DFT results

Ga2AlSb2As in P3m1, trigonal / revTPSS / volume: 26.9 Å³/atom
ordered In0.5GaAl0.5O3 in R3, rhombohedral, +1.5% (0001) biaxial strain, out-of-plane dimension fixed / HSE06@PBE / theoretical band gap: 3.69 eV
titanium dioxide (TiO2) in P3_221, trigonal, -1.6% isotropic strain within the (0001) plane / PET-OMAD-S (machine-learned potential) / volume: 19.4 Å³/atom [lab value: unstrained TiO2 (P42/mnm): volume = 10.39 Å³/atom (300 K, diffraction)]
Pb3SSeTe in P3m1, trigonal / DFT (PBEsol) / lowest optical phonon at the zone centre (negative if imaginary): 42.60 cm⁻¹
ordered In0.5Ga0.5S, free-standing 2D crystal / r2SCAN meta-GGA / lowest optical phonon at the zone centre (negative if imaginary): 57.17 cm⁻¹
ordered Sr0.5Ca0.5SnO3 in Fm-3m, cubic / MACE-MPA-0 (machine-learned potential) / volume: 13.7 Å³/atom
wurtzite zinc sulfide in P6_3mc, hexagonal, +1% uniaxial deformation along [0001] / Stillinger-Weber (force field) / volume: 19.8 Å³/atom [lab value: unstrained ZnS (P63mc): volume = 19.81 Å³/atom (diffraction)]
strontium zirconate (SrZrO3) in Imma, orthorhombic / GLLB-SC / theoretical band gap: 6.74 eV